CuPtNi2Al2 (No. 38) / HSE06 / elastic Debye temperature θD: 377.2 K
KHF2 (No. 12), cell parameters taken from TlHF2 / PBEsol / elastic Debye temperature θD: 249.5 K
V2CrTi (No. 123) / PBEsol / elastic Debye temperature θD: 344.5 K
ordered AlP0.2As0.8 (No. 44) / MACE-MPA-0 (machine-learned potential) / elastic Debye temperature θD: 389.4 K
ordered Ga0.25Al0.75P0.75As0.25 (No. 160), cell parameters taken from GaAl3P3Sb / PBEsol / elastic Debye temperature θD: 451.1 K
CaRhInSn (No. 36), at a pressure of 2 GPa / r2SCAN / elastic Debye temperature θD: 273.4 K
ordered W0.5Mo0.5IrNi2 (No. 38) / r2SCAN / elastic Debye temperature θD: 399.7 K
Pd2SeS3 (P21) / rVV10 / elastic Debye temperature θD: 248.0 K
anatase TiO2 (No. 141) / Buckingham (force field) / elastic Debye temperature θD: 577.8 K [experiment: TiO2 (tetragonal): Debye temperature 758 K (4 K)]
TiSi2-type RuAl2 / HISS / elastic Debye temperature θD: 626.8 K [experiment: Debye temperature 520 K (orthorhombic TiSi2 type, ceramic, from elastic constants, ultrasonic pulse echo)]
Ba2BiPO6 (No. 225) / PBEsol / elastic Debye temperature θD: 433.7 K
NbMoN2 (No. 187) / r2SCAN / elastic Debye temperature θD: 722.0 K